Calculated properties

[hybrid DFT (HSE06)] PtSbS [P213, #198]: calculated band-gap energy = 0.00 eV [experiment: band gap = 0 eV (a metal, no gap)]
[DFT (PBEsol)] Al4NiPt2 [R-3m, #166]: formation energy per atom = -0.88 eV atom⁻¹
[PET-OMAD-S (machine-learned potential)] ZrSc8P6 [R-3, #148], 1.5 GPa: bulk modulus K = 80 GPa
[MS0] Fe2Au5Si [Pbam] (remark: not the ground state): N(E) within ~0.4 eV of EF = 0.387 states/eV per atom, spin polarization near the Fermi level = -21.03 %, maximum spin magnetic moment on a single atom = 2.934 μ_B
[hybrid DFT (HSE06)] TaRhCoCu [F-43m]: formation energy per atom = -0.19 eV atom⁻¹
[optB88-vdW] AlBNP [P3m1, #156]: calculated band-gap energy = 0.00 eV
[PET-OMat-S (machine-learned potential)] SnHgCu2SSe3 [Cm, #8]: average volume per atom = 24.5 Å³/atom
[hybrid DFT (HSE06)] ordered Mg0.5Cd0.5Se [P-4m2, #115]: calculated band-gap energy = 2.38 eV